## NbRuIrCo in Pmmm, #47, under 6 GPa
r²SCAN results
remark: without LO-TO splitting
maximum zone-center phonon frequency (no LO-TO splitting): 219 cm-1

## Ba2Sr2CuPdO4Se2 in I-4m2, #119
vdW-DF3-opt1 results
remark: doubtful: the cell and its end members may not have kept one structure
BaSrCuO2Se–BaSrPdO2Se mixing energy (I4/mmm endmembers as reference): -1.560 meV per atom

## VAu in Pmma, #51
r²SCAN results
D(E) averaged from about 0.2 eV below to about 0.2 eV above EF: 0.951 states/eV per atom
mean magnitude of the group velocity on the Fermi surface: 2.850 10⁵ m/s
arithmetic mean of the Voigt and Reuss shear moduli: 47.34 GPa
Hill-averaged Young's modulus: 131.3 GPa
direction-averaged Drude plasma frequency: 4.156 eV
ρ × λ (directional average): 9.812 10⁻¹⁶ Ω m²

## Nb3Co in Fm-3m, #225
optB88-vdW results
lowest optical-branch frequency at the BZ center (negative for an imaginary mode): 169.4 cm-1

## ordered W0.5Mo0.5Pt in Pmmm, #47
PET-OMat-S (machine-learned potential) results
formation energy per atom: -0.23 eV/atom

## MoP in P-6m2, +2.4% uniaxial strain along [1-100]
r²SCAN results
remark: without LO-TO splitting
maximum zone-center phonon frequency (no LO-TO splitting): 406 cm-1
expt.: unstrained MoP (P-6m2): highest zone-centre phonon 409 cm⁻¹ (single crystal, Raman at room temperature)

## ordered Mg0.5Zn0.5S0.75Te0.25 in P3m1, #156, under 4 GPa
PET-MAD-S 1.6 (machine-learned potential) results
average volume per atom: 21.9 Å³ per atom

## K2PbTiTe4 in P2/m, #10
SevenNet-0 (machine-learned potential) results
bulk modulus: 25 GPa

## BaLa2Fe in R3m, #160
LAK results
remark: doubtful: it includes the strain energy of another functional's geometry
formation energy per atom: 0.56 eV/atom

## Hf2TiS3Se3 in P3m1, #156
B1WC results
calculated E_gap: 0.98 eV

## ordered Si0.5Sn0.5 in P-6m2, #187, under 0.5 GPa
r²SCAN results
calculated minimum direct energy gap: 0.410 eV

## InGaAl4N3P3 in Cm, #8
r²SCAN results
remark: without LO-TO splitting
maximum zone-center phonon frequency (no LO-TO splitting): 703 cm-1